Computed values

r²SCAN+rVV10 run on EuPb₂P₂ (space group #194) finished: V/N = 30.3 Å³/atom
r²SCAN+rVV10 run on Li7SbTe2 (space group I4/mmm) finished: V/N = 20.6 Å³/atom
r²SCAN run on Rb₂RaF₄ (space group #55) finished: V/N = 22.4 Å³/atom
r²SCAN run on LiOH·H₂O (space group #12) finished: V/N = 7.5 Å³/atom [expt.: volume = 7.59 Å³/atom (diffraction)]
r²SCAN+rVV10 run on ThGeF8 (space group Cmcm) finished: V/N = 13.5 Å³/atom
r²SCAN run on CsNbTe₃ (space group #186) finished: V/N = 37.6 Å³/atom
r²SCAN+rVV10 run on Li3BN2 (space group C2/m) finished: V/N = 9.1 Å³/atom [expt.: Li3BN2 (P42/mnm): volume = 9.45 Å³/atom (diffraction)]
r²SCAN+rVV10 run on LiAl(OH)₄ (space group #4) finished: V/N = 6.9 Å³/atom
r²SCAN run on BaLa₂O₄ (space group #194) finished: V/N = 17.8 Å³/atom
r²SCAN run on Bi₃O₃(OH)F₂ (space group #1), no spin finished: V/N = 17.2 Å³/atom
PBE run on fluorite ceria, no spin finished: V/N = 13.6 Å³/atom [expt.: CeO2 (Fm-3m): volume = 13.20 Å³/atom (diffraction)]
r²SCAN run on CsTlSn (space group #215) finished: V/N = 47.9 Å³/atom
HSE06 run on tetragonal LiYO₂ finished: V/N = 12.7 Å³/atom [expt.: LiYO2 (P21/c): volume = 12.87 Å³/atom (diffraction)]
r²SCAN+U run on lithium perrhenate (space group #43) finished: V/N = 20.5 Å³/atom [expt.: LiReO4 (P-1): volume = 14.47 Å³/atom (diffraction)]
HSE06 run on lithium dititanate (space group #129) finished: V/N = 11.2 Å³/atom
HSE06+D3 run on ZrGeBr6 (space group R-3) finished: V/N = 28.8 Å³/atom